Pb4HgSe2Te3 [R3m, rhombohedral] / DFT-HSE06 / D_calc 8.237 g/cc / mean nearest-neighbour distance 3.024 Å / cell length a 4.468 Å / c-axis lattice parameter 54.93 Å / average Hg-site bond length (6 nearest neighbors) 3.045 Å
Ca8CdPd3 [P422, tetragonal] / DFT-r2SCAN / D_calc 3.601 g/cc / mean nearest-neighbour distance 3.092 Å / cell length a 7.370 Å / c-axis lattice parameter 6.387 Å / average Cd-site bond length (10 nearest neighbors) 3.221 Å
ordered Sr0.5Ca1.5SnO4 [Pm, monoclinic] / DFT-r2SCAN / D_calc 5.047 g/cc / mean nearest-neighbour distance 2.163 Å / cell length a 5.829 Å / b 3.289 Å / c-axis lattice parameter 9.837 Å / interaxial angle β in the conventional cell 90.19 degrees
YbRu2Si2 [I4/mmm, tetragonal] / DFT-r2SCAN / D_calc 8.666 g/cc / mean nearest-neighbour distance 2.522 Å / cell length a 4.163 Å / c-axis lattice parameter 9.537 Å / average Ru-site bond length (4 nearest neighbors) 2.361 Å
ordered Mo0.25W0.75N2 [P-6m2, hexagonal] / DFT-r2SCAN / D_calc 11.06 g/cc / mean nearest-neighbour distance 1.636 Å / cell length a 5.819 Å / c-axis lattice parameter 3.888 Å / average bond length from Mo to its 6 closest atoms 2.098 Å / average bond length from W to its 6 closest atoms 2.083 Å
YZrSb2 [R-3m] / DFT-r2SCAN / D_calc 6.479 g/cc / mean nearest-neighbour distance 2.978 Å / cell length a 4.231 Å / c-axis lattice parameter 21.01 Å / average Sb-site bond length (6 nearest neighbors) 3.006 Å
InGa [Cmcm] / DFT-r2SCAN / D_calc 6.844 g/cc / mean nearest-neighbour distance 2.968 Å / cell length a 3.101 Å / b 16.69 Å / c-axis lattice parameter 3.462 Å / average Ga-site bond length (12 nearest neighbors) 3.072 Å
β-HgS / DFT-PBEsol / D_calc 7.617 g/cc / mean nearest-neighbour distance 2.544 Å / cell length a 5.876 Å / average Hg-site bond length (4 nearest neighbors) 2.544 Å [lab value: density = 7.7 g/cm³ (zincblende, 300 K), a = 5.852 Å (β)]
In3GaAl2As6 [Pmm2, orthorhombic] / DFT-r2SCAN / D_calc 4.981 g/cc / mean nearest-neighbour distance 2.514 Å / cell length a 4.158 Å / b 12.47 Å / c-axis lattice parameter 5.898 Å / average As-site bond length (4 nearest neighbors) 2.551 Å
AgGeSb [P63mc, hexagonal] / DFT-r2SCAN / D_calc 7.118 g/cc / mean nearest-neighbour distance 2.792 Å / cell length a 4.067 Å / c-axis lattice parameter 9.843 Å / average Ag-site bond length (7 nearest neighbors) 2.937 Å
ordered LuTa0.5Nb0.5O4 [P2, monoclinic] / DFT-r2SCAN / D_calc 8.801 g/cc / mean nearest-neighbour distance 1.963 Å / cell length a 5.055 Å / b 5.384 Å / c-axis lattice parameter 5.239 Å / interaxial angle β in the conventional cell 95.84 degrees
NiAl4Pb [P4/mmm] / DFT-r2SCAN / D_calc 5.421 g/cc / mean nearest-neighbour distance 2.520 Å / cell length a 4.086 Å / c-axis lattice parameter 6.860 Å / average Pb-site bond length (8 nearest neighbors) 2.930 Å
NbW3Ni2Al6 [R3m, rhombohedral] / DFT-r2SCAN / D_calc 9.198 g/cc / mean nearest-neighbour distance 2.507 Å / cell length a 5.023 Å / c-axis lattice parameter 22.89 Å / average bond length from W to its 16 closest atoms 2.907 Å / average bond length from Nb to its 16 closest atoms 2.919 Å
Cs2KRbS2 [P-4m2] / DFT-r2SCAN / D_calc 3.044 g/cc / mean nearest-neighbour distance 3.420 Å / cell length a 5.597 Å / c-axis lattice parameter 7.914 Å / average S-site bond length (8 nearest neighbors) 3.427 Å
CsNO2 [Cm, monoclinic] / DFT-r2SCAN / D_calc 3.100 g/cc / mean nearest-neighbour distance 1.716 Å / c-axis lattice parameter 4.899 Å / interaxial angle β in the conventional cell 117.3 degrees / average Cs-site bond length (7 nearest neighbors) 3.167 Å [lab value: CsNO2 (cubic, Pm-3m): density = 3.5 g/cm³]
MnFePdGa [F-43m, cubic] / DFT-PBEsol / D_calc 9.426 g/cc / mean nearest-neighbour distance 2.541 Å / cell length a 5.869 Å / average Pd-site bond length (8 nearest neighbors) 2.541 Å
Zr4Si3Ge5 [Cm] / DFT-r2SCAN / D_calc 6.354 g/cc / mean nearest-neighbour distance 2.634 Å / cell length a 7.527 Å / b 7.453 Å / c-axis lattice parameter 7.798 Å / interaxial angle β in the conventional cell 104.0 degrees
Zn3S2Se [Immm, orthorhombic] / DFT-PBEsol / D_calc 5.644 g/cc / mean nearest-neighbour distance 2.494 Å / cell length a 3.582 Å / b 5.130 Å / c-axis lattice parameter 10.86 Å / average Zn-site bond length (6 nearest neighbors) 2.554 Å
AgCuCdSnS4 [I-4, tetragonal] / DFT-r2SCAN / D_calc 4.834 g/cc / mean nearest-neighbour distance 2.389 Å / cell length a 5.576 Å / c-axis lattice parameter 11.73 Å / average bond length from S to its 4 closest atoms 2.460 Å
LaZnGaAl2 [Imm2, orthorhombic] / DFT-r2SCAN / D_calc 5.389 g/cc / mean nearest-neighbour distance 2.682 Å / cell length a 4.320 Å / b 4.355 Å / c-axis lattice parameter 10.74 Å / average Zn-site bond length (5 nearest neighbors) 2.557 Å
KSbS2 [P-3m1, trigonal] / DFT-r2SCAN / D_calc 3.549 g/cc / mean nearest-neighbour distance 2.894 Å / cell length a 4.022 Å / c-axis lattice parameter 7.515 Å / average Sb-site bond length (6 nearest neighbors) 2.789 Å [lab value: KSbS2 (C2/c): density = 3.19 g/cm³ (direct density measurement)]
Mg2TeO5 [Cmcm] / DFT-r2SCAN / D_calc 4.368 g/cc / mean nearest-neighbour distance 1.927 Å / cell length a 3.876 Å / b 10.16 Å / c-axis lattice parameter 9.892 Å / average Te-site bond length (6 nearest neighbors) 1.929 Å
ordered GeS0.5Te1.5 [Cm, monoclinic] / rVV10 / D_calc 4.714 g/cc / mean nearest-neighbour distance 2.490 Å / cell length a 11.61 Å / b 6.435 Å / c-axis lattice parameter 6.248 Å / interaxial angle β in the conventional cell 122.2 degrees
LuTaC2 [R-3m, rhombohedral] / DFT-r2SCAN / D_calc 12.68 g/cc / mean nearest-neighbour distance 2.282 Å / cell length a 3.251 Å / c-axis lattice parameter 16.31 Å / average Lu-site bond length (6 nearest neighbors) 2.396 Å
YZrTe [P4/nmm, tetragonal] / DFT-r2SCAN / D_calc 6.803 g/cc / mean nearest-neighbour distance 3.045 Å / cell length a 4.221 Å / c-axis lattice parameter 8.432 Å / average Y-site bond length (5 nearest neighbors) 3.129 Å
Ge3Sn11 [R3m, rhombohedral] / DFT-r2SCAN / D_calc 5.547 g/cc / mean nearest-neighbour distance 2.724 Å / cell length a 4.517 Å / c-axis lattice parameter 77.44 Å / average Sn-site bond length (4 nearest neighbors) 2.783 Å
antifluorite K2Te, +3% uniaxial strain parallel to [001] / DFT-HSE06 / D_calc 2.447 g/cc / mean nearest-neighbour distance 3.567 Å / shortest K–neighbor distance in the first coordination shell 3.567 Å / longest K bond length in the first coordination shell 3.567 Å / mean ε_trans -0.774 % [lab value: unstrained K2Te (fluorite, Fm-3m): density = 2.51 g/cm³ (X-ray)]
YRh2AlGa [Fmm2, orthorhombic] / DFT-r2SCAN / D_calc 7.348 g/cc / mean nearest-neighbour distance 2.580 Å / average bond length from Ga to its 5 closest atoms 2.471 Å / average bond length from Al to its 5 closest atoms 2.437 Å
Cs2ThPbS4 [P2/m, monoclinic] / DFT-r2SCAN / D_calc 5.351 g/cc / mean nearest-neighbour distance 3.005 Å / cell length a 7.481 Å / b 4.297 Å / c-axis lattice parameter 8.409 Å / interaxial angle β in the conventional cell 106.9 degrees
ordered LiAl0.5Ga0.5I4 [C2, monoclinic] / DFT-r2SCAN / D_calc 3.772 g/cc / mean nearest-neighbour distance 2.602 Å / cell length a 9.285 Å / b 11.50 Å / c-axis lattice parameter 9.286 Å / interaxial angle β in the conventional cell 90.00 degrees
V4Rh4ZnIn3 [I4mm, tetragonal] / DFT-r2SCAN / D_calc 8.858 g/cc / mean nearest-neighbour distance 2.624 Å / cell length a 4.178 Å / c-axis lattice parameter 22.02 Å / average bond length from Zn to its 14 closest atoms 3.153 Å / average bond length from In to its 14 closest atoms 3.192 Å
ThCr2Si2-type BaRh2As2 [I4/mmm] / DFT-r2SCAN / D_calc 7.652 g/cc / mean nearest-neighbour distance 2.643 Å / cell length a 4.051 Å / c-axis lattice parameter 13.04 Å / average Rh-site bond length (4 nearest neighbors) 2.446 Å [lab value: a = 4.053, c = 12.77 Å (tetragonal ThCr2Si2 type, single crystal X-ray diffraction)]